| Formula | Symmetry | Case | Functional | Remark | Result | measured |
|---|---|---|---|---|---|---|
| Mg2Zn3Ga4 | Fmmm, #69 | In-for-Ga substitution, on 1 of 16 sublattice sites | r²SCAN | - | lattice constant a 5.175 Å; lattice constant b 8.594 Å; lattice constant c 14.10 Å; mean distance from the doped site to its 13 nearest neighbours 3.070 Å; change in volume per atom 1.407 % | - |
| Y3Mn2Ge7 | P2/m, #10 | neutral missing Ge atom (site 2 of 4), 24-atom supercell, referenced to the pure elements | HSE | doubtful: it includes the strain energy of another functional's geometry | defect formation energy -2.39 eV | - |
| Ta8Nb3 | C2/m, #12 | - | HSE | - | theoretical band gap 0.00 eV | - |
| La2Ni4GeSb3 | P-4m2, #115 | As-for-Sb substitution (4-fold site), on 1 of 12 sublattice sites | r²SCAN | - | substitution energy -0.56 eV | - |
| La2AsSb | P63/mmc | - | r²SCAN | - | lattice constant a 4.485 Å; lattice constant c 15.16 Å; density 5.968 g/cm³; mean distance to the nearest neighbour 3.168 Å; shortest distance between two atoms 3.124 Å | - |
| Sc5Pd4Si6 | C2/m, #12 | Mg-for-Sc substitution (12-fold site), on 1 of 10 sublattice sites | mBEEF | doubtful: it includes the strain energy of another functional's geometry | substitution energy 1.68 eV | - |
| CaSn2Te3 (11-20) surface | P-3m1, #164 | 6.7-Å-thick slab | r²SCAN | - | electron affinity 4.02 eV | - |
| Sr2CuGaO3S | P4/nmm, #129 | Sn-for-Ga substitution, 25% Sn-doped | r²SCAN+rVV10 | doubtful | theoretical widest gap near the Fermi level 0.329 eV | undoped Sr2CuGaO3S (P4/nmm): band gap = 2.43 eV (powder, diffuse reflectance) |